DFT results

HSE12s gives Al$_2$Ga$_2$NP$_3$ [P3m1] a calculated minimum direct band gap of 0.910 eV. PBE+U gives Co$_3$LaBa$_2$O$_7$ [P1] a cell length a of 3.946 Å, a unit-cell edge length b of 4.029 Å and a unit-cell parameter c of 11.69 Å. GFN1-xTB (tight binding) gives Al$_2$InAs$_3$ [Imm2] (+2% strain along [001], no Poisson relaxation) a total energy per atom referenced to zero strain of 2.105 meV per atom and a longitudinal stress in uniaxial tension (+) or compression (−) of 1.444 GPa. DFT (PBEsol) gives Sr$_2$Ge$_3$Se$_8$ [C2/m] (under 4 GPa) a density of electronic states g(E) within roughly 0.4 eV on either side of the Fermi level of 0.322 states/eV per atom. WC gives Fe$_2$WCSn [P4/mmm] (using the Fe$_2$CrCSn cell parameters) a net spin moment of 0.7 μ_B/atom. HSE06 hybrid DFT gives Mg2Cd3S5 [I-4m2] (on the lattice of Mg2Cd3Se5) an average nearest-neighbor distance ⟨d$_{NN}$⟩ of 2.612 Å and a mean S-site bond distance (CN = 4) of 2.627 Å. PBEsol+D3(BJ) gives ZnCuAgSiSe$_4$ [I$\bar{4}$] (remark: doubtful: the gap is so narrow that the bands may be inverted) a hole effective mass m$_h$* harmonically averaged over directions of 0.150 m0. r2SCAN meta-GGA predicts that Hf2Ti2PdCu [Cmmm] (-2.4% biaxial strain in the (001) plane) has a V/N of 17 Å3/atom. DFT (PBEsol) gives TaPdNi2 [P4/mmm] (remark: without LO-TO splitting) a highest optical phonon frequency at Γ of 247 cm⁻¹. mBJ predicts that WLi$_8$Se$_3$O$_{16}$ [P2] has a median energy of optical transitions of 11.34 eV. rMS-RPBEl gives TaNi4Al5 [P4/mmm] (+0.5% biaxial strain in the (001) plane) a calculated band gap of 0.0 eV. r2SCAN meta-GGA predicts that Hg$_4$Mg$_3$STe$_6$ [R3m] has a m$_e$* of 0.06 m0. PET-OMat-S+D3(BJ) (machine-learned potential) predicts that Mo$_2$SSe$_3$ [P3m1] (-3% equibiaxial strain in (0001)) has a total energy per atom referenced to zero strain of 25.29 meV per atom and a mean in-plane normal stress in the tension-positive convention of -7.359 GPa. r2SCAN meta-GGA gives Sc3CoGa3Ge2 [P-62m] a density of electronic states g(E) within roughly 0.2 eV on either side of the Fermi level of 0.277 states/eV per atom. r2SCAN meta-GGA gives FeBaS$_2$O$_8$ [P$\bar{3}$m1] (uniaxial [0001] strain of +0.75%) a net spin moment of 0.3 μ_B/atom. DFT (PBEsol) predicts that KCu2PSe4 [I222] has a V/N of 24 Å3/atom. r2SCAN meta-GGA predicts that BaRh3Cu2 [P6/mmm] has a V/N of 17 Å3/atom. HSE06+D3(BJ) gives 3R-NbS$_2$ (under 2 GPa) a calculated band gap of 0.0 eV. As measured, NbS2 (P63/mmc) at ambient pressure has a band gap of 0 eV (a metal, no gap). DFT-LDA gives VMo3 [Fm-3m] (at 5 GPa) a density of electronic states g(E) within roughly 0.2 eV on either side of the Fermi level of 0.539 states/eV per atom and an average electron speed at the Fermi level of 6.446 10⁵ m/s. DFT (PBEsol) gives NbLaBa$_2$O$_6$ [C2/m] a m$_e$* of 0.77 m0. HSE06+D3 gives C8H4N2 [P21/c] (at 4.5 GPa) a calculated minimum direct band gap of 3.687 eV. DFT (PBEsol) gives Rb<sub>2</sub>KNF<sub>6</sub> [Fm-3m, cubic] (remark: without LO-TO splitting) a highest optical phonon frequency at Γ of 482 cm⁻¹. GW (G0W0 from PBEsol) predicts that MgCaRb$_2$Sb$_2$ [P$\bar{4}$m2] has a calculated band gap of 1.8 eV. HSE06 hybrid DFT gives Pb$_3$MgS$_4$ [C2/m] (biaxially strained by +2% in the (001) plane, cell otherwise fixed) an average nearest-neighbor distance ⟨d$_{NN}$⟩ of 2.723 Å, a smallest first-neighbour distance of magnesium of 2.615 Å and a longest Mg–neighbour distance in the first coordination sphere of 2.795 Å.